Calculated properties

compound, space group, case, theory, remark, result, experiment
CaTi2O4-type Al2MgO4, -, "+1% strain along the [001] axis, no transverse cell relaxation", r²SCAN, -, static dielectric constant ε_0 14.4, "unstrained Al2MgO4 (spinel, Fd-3m): static permittivity 8.25 (0.03 K, coplanar waveguide resonator frequencies)"
rhombohedral ordered Sc0.4In0.4Al0.2N, R-3m, -, PET-OMat-S+D3(BJ) (machine-learned potential), -, bulk modulus B_0 198 GPa, -
rhombohedral Al3La, R-3m, -, vdW-DF2, -, mean density of states in a window of roughly ±0.4 eV centred on E_F 0.604 states/eV per atom; energy relative to the P63/mmc phase 97.19 meV per atom, -
trigonal I3K2Rb, P-3m1, -, DSH, -, theoretical electronic band gap 6.62 eV, -
monoclinic AsP2Sb, Cm, -, LDA, doubtful: it relaxed to a cell whose proportions differ from the given one's by over 8%, mean density of states in a window of roughly ±0.4 eV centred on E_F 0.201 states/eV per atom; energy relative to the composition-weighted average of AsP and SbP in their P-3m1 forms 5.665 meV per atom, -
tetragonal NNiSiY, P4/nmm, -, LDA, -, enthalpy of formation -1.37 eV atom⁻¹, -
monoclinic MoP2, C2/m, under 3 GPa, PBEsol, -, volume per atom 14.1 A^3/atom, -
orthorhombic PRuSc2, Amm2, -, HSE06, -, enthalpy of formation -1.07 eV atom⁻¹, -
tetragonal IrPt, I4_1/amd, -, LAK, -, volume per atom 15.3 A^3/atom, -
hexagonal AsGeNa, P6_3mc, -, r²SCAN, -, enthalpy of formation -0.36 eV atom⁻¹, -
tetragonal Cd4Co, I4/m, -, HSEsol, -, theoretical electronic band gap 0.00 eV, -
orthorhombic Ag2GeSeTe2, Cmc2_1, -, r²SCAN, -, enthalpy of formation -0.12 eV atom⁻¹, -
triclinic ordered PtSn0.75Si0.25S, P1, -, r²SCAN, doubtful, average electronic part of the relative permittivity 16.18; long-wavelength refractive index n_∞ averaged over polarisation directions 4.023, -
monoclinic Ag2Ca2SrZn, C2/m, -, r²SCAN, -, volume per atom 26.4 A^3/atom, -
CdZnI3Br, P1, -, rVV10, -, volume per atom 37.8 A^3/atom, -
cubic GaZnZr, F-43m, -, PET-OMat-S (machine-learned potential), -, longitudinal sound speed in the polycrystalline material 4.869 km s⁻¹; transverse sound velocity v_t of the polycrystalline aggregate 2.485 km s⁻¹; Debye temperature Θ_D from the average sound velocity 310.1 K, -